Calculated properties

MgHfNi2 (Fm-3m) was studied in DFT-HSE06, where its volume equals 14.8 Å³/atom.
Mg2Sn2GeO8 (C2) was studied in SevenNet-l3i5 (machine-learned potential), where its volume equals 12.2 Å³/atom.
Within BEEF-vdW, LuOI (P4/nmm) is found to have a volume of 25.0 Å³/atom. Measurements on LuOI (P4/nmm) find a volume of 22.80 Å³/atom (293 K, diffraction).
Ca3AuAl3Si2 (P-62m) was studied in OFR2, where its volume equals 20.0 Å³/atom.
Within DFT-r2SCAN, MoRu5Al4 (P4/mmm) is found to have a volume of 13.6 Å³/atom.
Within AM05, YZn2Ge (P4/mmm) (+1.6% biaxial strain in the (001) plane) is found to have a volume of 18.5 Å³/atom.
WFe4 (Fmmm) was studied in EAM (force field), where its volume equals 12.4 Å³/atom.
YNiB2 (Amm2) ([100] axis strained uniaxially by +0.75%) was studied in DFT-HSE06, where its volume equals 13.6 Å³/atom.
Within PBEsol+D3(BJ)-ATM, MgScNS (P4/mmm) is found to have a volume of 13.7 Å³/atom.
Within PET-MAD-S 1.6 (machine-learned potential), Cu2InBSe4 (I-4) is found to have a volume of 20.6 Å³/atom.
Within r2SCAN-L, aluminum orthovanadate (F-43m) ((001) in-plane biaxial strain of +1%) is found to have a volume of 21.1 Å³/atom.
Cs2MoF5 (P4/mmm) ((001) in-plane biaxial strain of +0.75%) was studied in r2SCAN+D3(BJ)-ATM (remark: not the ground state), where its volume equals 22.9 Å³/atom.
NaCl-type calcium telluride ((110) in-plane biaxial strain of +3%) was studied in OFR2, where its volume equals 32.5 Å³/atom. In the lab, unstrained CaTe (Fm-3m) shows a volume of 31.93 Å³/atom (diffraction).
Within MEAM (force field), fcc calcium (Fm-3m) ([111] axis strained uniaxially by -1.5%) is found to have a volume of 43.2 Å³/atom. Measurements on unstrained Ca (Fm-3m) find a volume of 43.63 Å³/atom (299 K, diffraction).
silicon carbide (P3m1) ((11-20) in-plane biaxial strain of +3%) was studied in BEEF-vdW, where its volume equals 11.0 Å³/atom. In experiments on unstrained SiC (R3m), the volume is 10.36 Å³/atom (diffraction).
Hf4CN3 (Cmmm) was studied in DFT-PBEsol, where its volume equals 11.6 Å³/atom.
Within PET-OMAD-S (machine-learned potential), ilmenite cadmium metastannate (R-3) is found to have a volume of 13.0 Å³/atom.
Mg3Hf3Cu3ZnIn2 (Imm2) was studied in DFT-PBEsol, where its volume equals 17.5 Å³/atom.
Ti3Ru (Immm) (-2% biaxial strain in the (001) plane) was studied in DFT-r2SCAN, where its volume equals 15.3 Å³/atom.
Within MS-B86bl, Ag2SbGaO4 (P-3m1) is found to have a volume of 14.4 Å³/atom.
BeCu2Cl4 (I-42m) (P = 8 GPa) was studied in GFN1-xTB (tight binding) (remark: doubtful: it relaxed to a cell whose proportions differ from the given one's by over 8%), where its volume equals 17.3 Å³/atom.
Within DFT-PBEsol, Cs2LiTlCl6 (Fm-3m) (+1.5% biaxial strain in the (001) plane) is found to have a volume of 28.0 Å³/atom.
L12 Pt3Ag (Pm-3m) (-1.6% uniaxial strain along [001]) was studied in DFT-HSE06, where its volume equals 15.5 Å³/atom. Experiment gives unstrained Pt3Ag (Pm-3m) a volume of 14.83 Å³/atom (diffraction).
α-PbO2 (Pbcn) (-1% uniaxial strain along [100]) was studied in DFT-r2SCAN, where its volume equals 13.7 Å³/atom. Experimentally, unstrained PbO2 (Pbcn) has a volume of 13.49 Å³/atom (diffraction).
In4AlP4As (Imm2) was studied in r2SCANh, where its volume equals 25.0 Å³/atom.
Within HSE06+D3(BJ), NbOBr2I (C2/m) is found to have a volume of 26.7 Å³/atom.
Within DFT-r2SCAN, HfMoGe (Pnma) ((010) in-plane biaxial strain of +0.5%) is found to have a volume of 17.1 Å³/atom.
Within DFT-r2SCAN, VSe2 (Pbca) is found to have a volume of 19.4 Å³/atom.
Within DFT-r2SCAN, Mg3AlB8 (P6/mmm) is found to have a volume of 9.2 Å³/atom.
Sn3Si5GeC3 (Cm) ((001) in-plane biaxial strain of +1.5%) was studied in DFT-HSE06, where its volume equals 18.6 Å³/atom.
Li2BaSbP (I4mm) was studied in DFT (LDA), where its volume equals 22.0 Å³/atom.
AlBP2 (R3m) ([0001] axis strained uniaxially by -1%) was studied in DFT-PBEsol, where its volume equals 15.7 Å³/atom.